Formula  Space group  System  Method  Remark  Result  observed
Cs2HgClBr3  Immm  +0.5% biaxial strain in the (100) plane  DFT-PBEsol  -  V/N 37.5 Å^3/atom  -
Mn₃FeRu₂Ni₃Ga₃  Imm2, No. 44  -  DFT-PBEsol  -  compression modulus 210 GPa  -
L12 Pt₃In  -  -0.8% biaxial strain in the (111) plane  DFT-HSE06  -  softest optical mode frequency at q = 0 (negative if unstable) 105.2 cm⁻¹  -
4H-ZnS  P6₃mc, No. 186  -2% uniaxial strain along [11-20]  DFT-PBEsol  -  V/N 19.1 Å^3/atom  unstrained ZnS (4-layer polytype, P63mc): volume = 19.81 Å³/atom (diffraction)
HgMoO₄  C2/c, No. 15  +1.6% uniaxial strain along [100]  DFT-HSE06  -  theoretical minimum direct band gap 3.696 eV  -
LaAg4In  F-43m  -  DFT-PBEsol  -  V/N 20.4 Å^3/atom  -
LaFeF₆  Fm-3m, No. 225  -  PET-OMat-S (machine-learned potential)  -  V/N 19.7 Å^3/atom  -
ordered PbSi₀.₅Ge₁.₅  P3m1, No. 156  -  DFT (LDA)  -  formation energy 0.27 eV per atom  -
KTl2TaO4  Cm  -  DFT-PBEsol  -  V/N 21.0 Å^3/atom  -
TeF₆  Im-3m, No. 229  at 8 GPa  DFT (LDA)  without LO-TO splitting  ω_max(Γ) 762 cm⁻¹  -
Fr2KBr3  P-3m1  -  DFT-r2SCAN  -  lattice parameter a 5.033 Å; unit cell dimension c 12.64 Å; theoretical density 4.340 g/cm³; average nearest-neighbor distance 3.543 Å; average distance d_avg from Br to the 6 nearest atoms 3.595 Å  -
ZrIrIn₅  P4/mmm, No. 123  -  DFT-r2SCAN  -  theoretical density 9.314 g/cm³; average nearest-neighbor distance 2.851 Å; lattice parameter a 4.574 Å; unit cell dimension c 7.307 Å; average distance from the Ir site to its 8 nearest neighbors 2.735 Å  -
Hg₂ZnSeTe₂  Imm2, No. 44  -1.2% uniaxial strain along [100]  DFT-r2SCAN  -  lattice parameter a 4.361 Å; cell length b 4.451 Å; unit cell dimension c 19.06 Å; theoretical density 7.188 g/cm³; average nearest-neighbor distance 2.671 Å; min. Se–1NN distance 2.522 Å  -
ordered ZnS₀.₇₅Te₀.₂₅  R3m, No. 160  -3% uniaxial strain along [0001]  DFT-PBEsol  -  V/N 20.9 Å^3/atom  -
Ba2SrMnReO8  R3m  -  DFT (LDA)  -  net spin moment 0.19 Bohr magnetons per atom  -
TaW₂N₃  P6₃mc, No. 186  -  MACE-MPA-0 (machine-learned potential)  -  V/N 12.0 Å^3/atom  -
Ta₂Nb₃C₂N₃  P-6m2, No. 187  -  r²SCAN+D3(BJ)  -  V/N 11.0 Å^3/atom  -
Ba₂YLuO₅  P1, No. 1  -  DFT-r2SCAN  -  formation energy -3.37 eV per atom  -
PNO₂F₆  C2/m, No. 12  -  HSE06+D3(BJ)  -  theoretical minimum direct band gap 5.981 eV  -
RbCsIn₂Se₄  P-6m2, No. 187  -  DFT-PBEsol  -  directional harmonic mean hole mass ⟨1/m_h*⟩⁻¹ 0.633 mₑ; isotropic shear modulus μ (Hill approximation) 18.14 GPa; Young's modulus E in the Hill approximation 47.01 GPa; C11 61.32 GPa; C12 30.37 GPa  -
Pb₂AlTaO₆  Fm-3m, No. 225  -  MS2  -  directional harmonic mean hole mass ⟨1/m_h*⟩⁻¹ 0.424 mₑ  -
In3GaP3As  Amm2  +3% biaxial strain in the (001) plane  DFT (LDA)  -  ΔE vs. the undeformed cell 12.57 meV atom⁻¹; average in-plane normal stress (+ tensile, − compressive) 2.696 GPa  -
Y₄Te₃Se₂S₂  C2, No. 5  -  DFT-r2SCAN  -  V/N 29.1 Å^3/atom  -
HfZrTi2N4  Pmm2  -  DFT-HSE06  doubtful: it includes the strain energy of another functional's geometry  formation energy -1.70 eV per atom  -
paramelaconite (Cu₄O₃)  -  -  MACE-MPA-0 (machine-learned potential)  -  V/N 12.3 Å^3/atom  volume = 12.09 Å³/atom (diffraction)
bixbyite In₂O₃  Ia-3, No. 206  -1.5% biaxial strain in the (111) plane  DFT-r2SCAN  -  softest optical mode frequency at q = 0 (negative if unstable) 96.69 cm⁻¹; ε_∞ (isotropic average) 4.272; mean long-wavelength refractive index 2.067  unstrained In2O3 (Ia-3): electronic permittivity = 4.5; unstrained In2O3 (cubic, Tl2O3 type, Ia-3): refractive index = 2.08 (at 589.3 nm)
NaCuAsO₄  I-4, No. 82  -  DFT-HSE06  -  formation energy -1.32 eV per atom  -
BaGe2Te3  P-3m1  -  rVV10+SOC  -  V/N 33.3 Å^3/atom  -
Cs2KI3  P-3m1  -  DFT-PBEsol  -  theoretical minimum direct band gap 3.821 eV  -
V₂TaSi₂  P4/mbm, No. 127  -  MACE-MPA-0 (machine-learned potential)  -  C44 122.5 GPa; Voigt-Reuss-Hill Poisson ratio ν_VRH 0.257; longitudinal sound velocity v_l (polycrystalline) 6.551 km/s; polycrystalline shear wave velocity 3.746 km/s; Debye temperature derived from elastic moduli 514.9 K  -
Na2SnGeCl6  R3  -  DFT-PBEsol  -  compression modulus 10 GPa  -
Y₂Co₂Te  P-6m2, No. 187  -  HSEsol  doubtful  V/N 21.9 Å^3/atom  -